DFT results

(110) tetragonal GeP surface, 7.5 Å thick film by LDA -> theoretical electronic band gap 0.0 eV; vs expt.: bulk GeP (C2/m): band gap = 0.9 eV
ordered SrPd2As1.5Sb0.5 (space group P-4m2), v_Sr^{×} defect, 30-atom cell, chemical potentials of the pure elements by PBEsol -> formation energy 3.8 eV
NiY2Si2, slab cut parallel to the (001) plane, ~9 Å thick, indexed on the ordered crystal's axes by PBEsol -> unit-cell parameter a 4.137 angstrom, b 10.15 angstrom, ⟨d_NN⟩ 2.560 angstrom, distance between the outermost atomic planes 6.932 angstrom
Ir5Ti4Sc (space group P4/mmm) by r2SCAN -> cell volume per atom 15 Å^3/atom